formula & symmetry & system & theory & average volume per atom [A^3/atom] & lab value \\
\hline
rock-salt CaSe & Fm-3m & - & SCAN & 26.1 & - \\
fcc Pt & - & - & PBE & 15.6 & volume 15.09 Å³/atom (diffraction) \\
A15 Nb3Ge & - & - & PBEsol & 16.6 & volume 17.25 Å³/atom (diffraction) \\
TaWS2Se2 & Pm & - & r2SCAN+D3(BJ) & 20.1 & - \\
AlGa2P3 & P3m1 & - & PBEsol & 20.2 & - \\
Ba2TiSnO6 (barium titanium tin oxide) & P4/mmm & - & rigid-ion Morse (force field) & 13.4 & - \\
CoNiSi2Ge2 & R3m & 2 + 2 superlattice & PBEsol & 13.7 & - \\
Pt3Pb2TeS & R3m & - & PBE & 23.8 & - \\
Sn4S4SeTe3 & Cm & - & SevenNet-0 (machine-learned potential) & 28.4 & - \\
Th2N2BrCl & P2_1/m & periodic 2/2 multilayer & PET-MAD-S 1.6 (machine-learned potential) & 20.6 & - \\
cubic SrZrO3 & Pm-3m & - & r2SCAN & 14.3 & SrZrO3 (Pnma): volume 13.79 Å³/atom (diffraction) \\
rutile SnO2 & P4_2/mnm & - & PET-OMat-S (machine-learned potential) & 12.6 & volume 11.91 Å³/atom (diffraction) \\